DFT results

HSE06 defect energies with mass action run on WS2:Nb (20% MoS2, [Nb] = 10^20.6 cm⁻³, growth temperature 1000 °C, anion share 0.8) (remark: an upper limit) finished: log10 of the compensating charge concentration in cm⁻³ = 12
VASP (PBEsol) run on BAs, doped with 10^18.78 cm⁻³ Be, grown at 900 °C with anion share 0.2 (remark: an upper limit) finished: log10 of the compensating charge concentration in cm⁻³ = 12
r²SCAN run on Al2Cs2O9P2 (No. 2) finished: ΔE_f = -2.79 eV atom⁻¹
VASP (PBEsol with hybrid band edges) run on aluminum-doped 4H-SiC with a doping concentration of 10^19.05 cm⁻³, annealed at 1250 °C after growth at 1600 °C, an anion share of 1 and a hydrogen pressure of 10^−4 bar (remark: hydrogen from H2 or its compound with the anion, whichever gives it the lower chemical potential) finished: log₁₀ of the free-hole density n_h in cm⁻³ = 16.68, log10 of the compensating charge concentration in cm⁻³ = 15.57, decimal logarithm of the solubility in atoms per cubic centimetre = 19.46, dopant chemical potential relative to saturation = -0.260 eV
r²SCAN+rVV10 run on CCdTa2 (No. 194) finished: net spin moment = 0.00 μ_B/atom
RPBE run on BaZnSi (P63/mmc), (10-12) surface finished: dissociative adsorption barrier of gas-phase NH3 (RPBE) = 0.41 eV, dissociation barrier of adsorbed NH3 (RPBE) = 0.87 eV, E_TS for NH3 dissociation in RPBE = 0.41 eV, adsorption energy of intact NH3 (RPBE) = -0.46 eV, DFT-RPBE energy of side-by-side NH3 dissociation products = -0.53 eV
r²SCAN run on As2Be3O6 (No. 217) finished: net spin moment = 0.00 μ_B/atom
r²SCAN run on Bi2CMo2 (No. 194) finished: volume = 20.6 Å³/atom
r²SCAN run on Ruddlesden-Popper FeO4Sr2 finished: calculated density = 5.37 g/cm³, energy relative to competing phases = -22 meV/atom, E_coh = 5.33 eV atom⁻¹, DOS at E_F = 0.11 per eV per atom
r²SCAN run on Al10Cu2HNd6 (No. 174), spin polarisation off finished: calculated density = 5.29 g/cm³, DOS at E_F = 0.447 per eV per atom
RPBE run on CrFeP2(101) surface (No. 31) finished: E_ads(H) from RPBE = -0.09 eV
VASP (HSE06 single points, Freysoldt) run on threefold vacancy in polar HfO2 at Δμ(O) = −1.8 eV finished: relaxation energy of the first added electron = 1.24 eV, optical depth of the first trapped electron = 3.72 eV, effective correlation energy U = 0.486 eV, E_b = 0.000 eV
r²SCAN run on ordered Hf0.5Zr0.5O2 (No. 115) finished: self-trapped hole (STH) binding energy = 0.71 eV, self-trapped hole level depth = 2.46 eV
Our DFT code (LDA) run on ZrN/2.3 nm HfO2/0.7 nm SiO2 gate stack (cap plane: 1 Ti + 2 Zr, O-plane vacancies: 3, contact-plane vacancies: 4, 2nd plane: 3 O) finished: gate-source threshold voltage = 0.00963 V, log10(J_G) = -4.76 A/cm², metal gate EWF = 4.22 eV, interface separation work (W_sep) = 6.28 J m⁻²
r²SCAN run on defect chalcopyrite Al2CdS4 (No. 82) finished: volume = 22.7 Å³/atom [measured: volume = 22.82 Å³/atom (diffraction)]
VASP (PBEsol) run on WS2 (dopant: Nb, doping density: 10^20.7/cm³, growth: 1100 °C at anion share 0.95) (remark: in holes, at the solubility limit) finished: log10 of the doping limit per cubic centimeter = 20.94
HSE (33% exact exchange) defect energies in mass action run on CuI (dopant: Na, doping density: 10^17/cm³, growth: 350 °C at anion share 0.7) finished: log₁₀ of the free-hole density n_h in cm⁻³ = 19.96, decimal logarithm of the solubility in atoms per cubic centimetre = 14.64, dopant chemical potential relative to saturation = 0.292 eV
r²SCAN run on TmAsS (Pnma) (remark: 4f moments left out) finished: net spin moment = 0.00 μ_B/atom
VASP (PBE+U) run on Zn paired with P in Ga30In6N36 finished: trap energy E_T − E_V = 0.6295 eV, log10 hole capture coefficient = -8.42 cm³/s, temperature of the DLTS peak maximum = 325 K, radiative electron trapping coefficient = 0.830 10⁻¹³ cm³/s
VASP (PBEsol with hybrid band edges) run on MoS2 grown in a hydrogen ambient (10^−3.5 bar, 925 °C, anion share 0.7) with Nb at a doping level of 10^20.55 cm⁻³ and given a post-growth anneal at 425 °C (remark: hydrogen from H2 or its compound with the anion, whichever gives it the lower chemical potential) finished: log₁₀ of the free-hole density n_h in cm⁻³ = 20.55, acceptor ionization energy E_A = 0.177 eV, dopant chemical potential relative to saturation = 0.185 eV
r²SCAN run on Li3O4Sb (No. 13) finished: calculated density = 4.55 g/cm³, energy relative to competing phases = -42 meV/atom, E_coh = 4.35 eV atom⁻¹
PBE bands corrected to HSE06 with PBE electron-phonon scattering, in energy-diffusion and device equations run on 30 µm, 2×10¹⁵ cm⁻³ doped 3C-BN drift region finished: BV = 8920 V
r²SCAN+rVV10 run on monoclinic AlNbO4 finished: ΔE_f = -3.13 eV atom⁻¹
RPBE run on Pt3Rh/Pt(111) under −2% strain finished: d-band center = -2.18 eV, minimum exchange energy with the second layer = -0.43 eV, vertical distance of OH above the scaling line = 0.17 eV
DD-r²SCANH with spin-orbit coupling run on Cu3MgScSe4 (No. 215) finished: calculated energy gap = 2.62 eV
Our DFT code (LDA, rigid bands) run on H|Ge1Si1|H at −0.5% strain with 6×10¹² holes per cm² finished: electric-field-induced band gap shift = 12 meV
r²SCAN run on BaF6Zr (No. 148) finished: calculated density = 4.78 g/cm³, E_coh = 5.76 eV atom⁻¹
HSE run on rock-salt EuO finished: calculated min. direct gap = 0.35 eV, calculated density = 8.30 g/cm³ [measured: optical gap = 1.11 eV (rock-salt, 300 K), density = 8122 kg/m³, or 8.122 g/cm³ (B1 (NaCl))]
r²SCAN run on GeSeV (No. 129) finished: net spin moment = 0.00 μ_B/atom
GGA-PBE run on LiPd (No. 187) finished: net spin moment = 0.00 μ_B/atom
r²SCAN run on Rh3Se8 (No. 148) finished: net spin moment = 0.00 μ_B/atom
r²SCAN run on ordered Ge0.25Si0.75O2 (No. 154) finished: volume = 12.8 Å³/atom